* monoclinic Ba₂Cu₃NaS₅ (C2/m): HSEsol lattice constant a 16.387 Å, lattice constant b 5.481 Å, lattice constant c 10.262 Å, cell angle β 98.50 degrees
* monoclinic GeK₄P₄S₁₂ (C2/c): optB86b-vdW lattice constant a 11.937 Å, lattice constant b 7.743 Å, lattice constant c 23.246 Å, cell angle β 99.62 degrees
* orthorhombic EuGeS₄Zn (Fddd): r²SCAN+rVV10 lattice constant a 12.128 Å, lattice constant b 20.267 Å, lattice constant c 20.318 Å [measured: a = 12.234, b = 20.398, c = 20.682 Å (296 K, diffraction, on the paper's own axes)]
* rock-salt MnO (Fm-3m): PBE+U lattice constant a 4.510 Å [measured: a = 4.43 Å (NaCl type, 298 K, neutron diffraction)]
* hexagonal copper(I) hydride (CuH) (P6₃mc): r²SCAN+rVV10 lattice constant a 2.819 Å, lattice constant c 4.521 Å [measured: a = 2.89, c = 4.61 Å (wurtzite, X-ray and neutron diffraction)]
* trigonal LN: vdW-DF-cx lattice constant a 5.147 Å, lattice constant c 13.856 Å [measured: a = 5.148 Å (single crystal)]
* rhombohedral zinc silicate (Zn₂SiO₄) (R3̄): B3LYP lattice constant a 14.077 Å, lattice constant c 9.387 Å [measured: a = 13.94, c = 9.309 Å (willemite, phenacite type)]
* MgCu2-type Fe₂Y: PBE+D3 lattice constant a 7.168 Å [measured: a = 7.363 Å (MgCu2 type (C15))]
* hexagonal lanthanum oxysulfide (P3̄m1): revPBE+D3 lattice constant a 4.030 Å, lattice constant c 6.901 Å [measured: a = 4.051, c = 6.943 Å (A-type rare earth oxide)]
* CsDyCdSe3 (Cmcm): DFT (r2SCAN) lattice constant a 4.271 Å, lattice constant b 16.122 Å, lattice constant c 11.143 Å [measured: a = 4.242, b = 15.827, c = 11.083 Å (153 K, diffraction, on the paper's own axes)]
* AlB2-type scandium diboride (P6/mmm): DFT (PBE) lattice constant a 3.143 Å, lattice constant c 3.523 Å [measured: a = 3.146, c = 3.518 Å (hexagonal)]
* orthorhombic perovskite strontium zirconium oxide (Pnma): revPBE lattice constant a 5.913 Å, lattice constant b 8.308 Å, lattice constant c 5.860 Å [measured: a = 5.804, b = 8.213, c = 5.808 Å (powder X-ray diffraction, on the paper's own axes)]